{"formula": "hexagonal ruthenium aluminide", "sg": "No. 187", "experiment": "RuAl (Pm-3m): volume 13.39 Å³/atom (diffraction)", "xc": "DFT-LDA", "atomic volume [A^3/atom]": 13.4}
{"formula": "trigonal Ga2AlN3", "sg": "No. 156", "case": "biaxial ε∥ = -1.2%, (10-10) plane", "xc": "PET-OMAD-S (machine-learned potential)", "atomic volume [A^3/atom]": 10.9}
{"formula": "TiZrPTe2", "case": "two-dimensional crystal", "xc": "GGA-PBE", "WF [eV]": 4.99}
{"formula": "trigonal TiMoS2Se2", "sg": "No. 156", "xc": "PBE+D3(BJ)", "calculated density [g/cm³]": 5.335, "mean distance to the closest neighbouring atom [angstrom]": 2.451, "unit-cell edge length a [angstrom]": 3.285, "c-axis lattice parameter [angstrom]": 12.18, "mean Ti-site bond distance (CN = 6) [angstrom]": 2.471}
{"formula": "monoclinic CuGaSSe", "sg": "No. 9", "case": "pressurized to 8 GPa", "experiment": "CuGaSSe (I-42d) at ambient pressure: optical gap 1.92 eV (absorption)", "xc": "GGA-PBE", "calculated direct gap Eg,dir [eV]": 0.983}
{"formula": "hexagonal indium monoselenide", "sg": "No. 194", "case": "using the InTe cell parameters", "xc": "GGA-PBEsol", "remark": "doubtful", "Fermi-surface average of vF [10⁵ m/s]": 5.198}
{"formula": "rhombohedral CuCoS2", "sg": "No. 166", "xc": "MACE-MPA-0 (machine-learned potential)", "atomic volume [A^3/atom]": 16.0}
{"formula": "trigonal Sn2Re2SeTe7", "sg": "No. 156", "xc": "DFT-LDA", "remark": "doubtful: it includes the strain energy of another functional's geometry", "ΔEf [eV atom⁻¹]": 0.17}
{"formula": "orthorhombic NbTaSi2", "sg": "No. 47", "case": "using the VTaSi2 cell parameters", "xc": "PBE+SOC", "DOS near EF (about ±0.2 eV) [states/eV per atom]": 0.442, "Fermi-surface average of vF [10⁵ m/s]": 7.321}
{"formula": "tetragonal WMoCuAl5", "sg": "No. 123", "case": "+0.75% shear, axes [110] and [001]", "xc": "EAM (force field)", "E_strain [meV/atom]": 0.123, "shear stress component [GPa]": 0.336}
{"formula": "tetragonal Lu2CoAl8", "sg": "No. 123", "case": "pressurized to 12 GPa", "xc": "GGA-PBEsol", "relative volume change [%]": -9.602}
{"formula": "tetragonal Ba2MnMoO6", "sg": "No. 139", "experiment": "Ba2MnMoO6 (Fm-3m): volume 13.69 Å³/atom (diffraction)", "xc": "MACE-MPA-0 (machine-learned potential)", "remark": "not the ground state", "atomic volume [A^3/atom]": 14.5}
{"formula": "tetragonal TiWRuCo", "sg": "No. 99", "xc": "r2SCAN meta-GGA", "remark": "doubtful: it includes the strain energy of another functional's geometry", "ΔEf [eV atom⁻¹]": -0.19}
{"formula": "B2 CoFe", "sg": "No. 221", "xc": "GGA-PBEsol", "DOS near EF (about ±0.2 eV) [states/eV per atom]": 0.826, "Fermi-surface average of vF [10⁵ m/s]": 3.617, "degree of spin polarisation around EF [%]": -62.22, "Hill shear modulus [GPa]": 98.72, "Hill-averaged Young's modulus [GPa]": 256.9, "stiffness matrix element C11 [GPa]": 290.5}
{"formula": "trigonal Sn2Pt2S7Se", "sg": "No. 156", "xc": "PBE+D3(BJ)", "ΔEf [eV atom⁻¹]": -0.45}
{"formula": "rhombohedral LiErSe2", "sg": "No. 166", "case": "biaxial ε∥ = -1.2%, (0001) plane", "xc": "HSEsol", "max. atomic spin moment ms [μ_B]": 3.003}
{"formula": "monoclinic ScSb3Se2Te4", "sg": "No. 6", "xc": "PBE+D3(BJ)", "calculated direct gap Eg,dir [eV]": 0.569}
{"formula": "In4Ga2Se5S", "case": "two-dimensional crystal, biaxial in-plane strain ε = -1.5%", "xc": "GGA-PBEsol", "remark": "doubtful", "EA [eV]": 4.10}
{"formula": "orthorhombic Ta3VC4", "sg": "No. 47", "xc": "r2SCAN meta-GGA", "calculated density [g/cm³]": 12.45, "mean distance to the closest neighbouring atom [angstrom]": 2.181, "unit-cell edge length a [angstrom]": 3.119, "unit-cell parameter b [angstrom]": 4.412, "c-axis lattice parameter [angstrom]": 6.222, "mean V-site bond distance (CN = 6) [angstrom]": 2.187}
{"formula": "hexagonal Rb4PBr", "sg": "No. 187", "xc": "PBE+D3(BJ)", "Hill shear modulus [GPa]": 5.78, "Hill-averaged Young's modulus [GPa]": 15.13, "stiffness matrix element C11 [GPa]": 25.22, "stiffness matrix element C12 [GPa]": 19.44, "stiffness matrix element C13 [GPa]": 4.52, "stiffness matrix element C33 [GPa]": 18.86}
{"formula": "cubic gold", "sg": "No. 229", "experiment": "Au (Fm-3m): volume 16.88 Å³/atom (293 K, diffraction)", "xc": "GGA-PBEsol", "atomic volume [A^3/atom]": 17.1}
{"formula": "Pd2InAl3", "sg": "Fmm2", "case": "+2% biaxial strain in the (100) plane, other dimensions held", "xc": "MACE-MPA-0 (machine-learned potential)", "E_strain [meV/atom]": 9.423, "average in-plane stress (tensile positive) [GPa]": 4.136}
{"formula": "hexagonal Zr3W2Si3", "sg": "No. 193", "case": "+3.6% shear, axes [11-20] and [1-100]", "xc": "PET-OMat-S (machine-learned potential)", "E_strain [meV/atom]": 6.009, "shear stress component [GPa]": 3.139}
{"formula": "monoclinic Au5Cu3Sn8", "sg": "No. 12", "case": "biaxial ε∥ = -0.75%, (001) plane", "xc": "GGA-PBE", "atomic volume [A^3/atom]": 21.9}
{"formula": "rhombohedral RbZn2BO3F2", "sg": "No. 155", "xc": "GGA-PBE", "ΔEf [eV atom⁻¹]": -2.18}
{"formula": "trigonal InAl2N3", "sg": "No. 156", "case": "-3% [1-100] uniaxial strain", "xc": "GGA-PBEsol", "atomic volume [A^3/atom]": 11.9}
{"formula": "rhombohedral MnCoS2", "sg": "No. 166", "xc": "PET-OMat-S (machine-learned potential)", "bulk modulus K [GPa]": 79}
{"formula": "tetragonal zirconia", "sg": "No. 141", "case": "using the TiO2 cell parameters", "xc": "GGA-PBEsol", "average electron effective mass [m_e]": 0.45}
{"formula": "cubic perovskite CsHgF3", "case": "+2.4% biaxial strain parallel to (001), zero out-of-plane strain", "xc": "HSE06@PBE", "calculated direct gap Eg,dir [eV]": 4.719}
{"formula": "R8 silicon", "sg": "No. 148", "case": "biaxial ε∥ = +1%, (0001) plane", "xc": "SCC-DFTB (tight binding)", "lowest q = 0 optical phonon frequency ν_opt (minus sign if imaginary) [1/cm]": 137.2}
{"formula": "orthorhombic hafnium titanate", "sg": "No. 30", "case": "biaxial ε∥ = -1.2%, (001) plane", "xc": "LAK", "harmonic average of the effective mass of holes over crystal directions [m_e]": 1.380}
{"formula": "monoclinic Hf3VS8", "sg": "No. 10", "xc": "LDA (VWN)", "net spin moment [μB/atom]": 0.08}